Computed values

compound & space group & system & method & remark & result & experiment \\
\hline
Sn4Se5S3 & Cm & -1% biaxial strain in the (010) plane & DFT-PBEsol & - & strain energy per atom 1.321 meV/atom; avg. in-plane stress (+ = tension) -0.814 GPa & - \\
NaInRe2O8 & I-4 & - & DFT-PBEsol & doubtful & effective mass of electrons 2.25 m0 & - \\
M'-YTaO4 & P2/c & -0.8% biaxial strain in the (001) plane & DFT-PBE & - & static k value 17.3 & - \\
BCT-ZnO & - & - & DFT (LDA) & - & bulk modulus B0 149 GPa & ZnO (wurtzite, P63mc): bulk modulus = 139 GPa (low-temperature limit) \\
WSiC2 & P3m1 & ordered P3m1 structure with 38% unlike-atom pairs & DFT-r2SCAN & - & E_form 0.19 eV per atom & - \\
MoWO6 & P21 & - & DFT-PBEsol & - & minimum first-shell coordination distance d_min of O 1.735 angstrom; maximum distance from O to its first-shell neighbors 1.903 angstrom & - \\
Pd2TaScGe2 & R3m & - & PET-OMat-S (machine-learned potential) & - & bulk modulus B0 130 GPa & - \\
PtTiTe4 & P2/m & - & PBE+D3(BJ) & - & E_form -0.43 eV per atom & - \\
L10 AgSbTe2 & - & - & MACE-MPA-0 (machine-learned potential) & - & E_form -0.07 eV per atom & AgSbTe2 (Fm-3m): formation enthalpy = -44.5 kJ/mol (298 K, EMF) \\
PtRuCs4F12 & P-3m1 & - & SevenNet-l3i5 (machine-learned potential) & - & lowest optical-branch frequency at the BZ center (negative for an imaginary mode) 28.13 1/cm & - \\
In2B3N5 & R3m & - & DFT-PBEsol & - & unit-cell edge length a 2.932 angstrom; unit-cell edge length c 37.65 angstrom; mass density 5.904 g/cm3; average nearest-neighbor distance 1.683 angstrom & - \\
HgMnPb2O4 & P4/mmm & pressurized to 7.5 GPa & mBJ & - & maximum local spin moment 2.492 μB & - \\
Cr2CuSe4 & Fd-3m & - & WC & - & net spin moment 0.74 μB per atom & saturation moment per atom = 0.7243 μB (single crystal, saturation magnetization) \\
Al4CaSrSi4 & P2/m & - & MACE-MPA-0 (machine-learned potential) & - & mean atomic volume 21.8 Å^3/atom & - \\
K2Zn6O7 & P42/mnm & +1.5% biaxial strain in the (100) plane & SevenNet-l3i5 (machine-learned potential) & - & strain energy per atom 0.418 meV/atom; avg. in-plane stress (+ = tension) 1.613 GPa & - \\
AlGa5P6 & P3m1 & - & DFT-PBE & - & computed bandgap energy 1.44 eV & - \\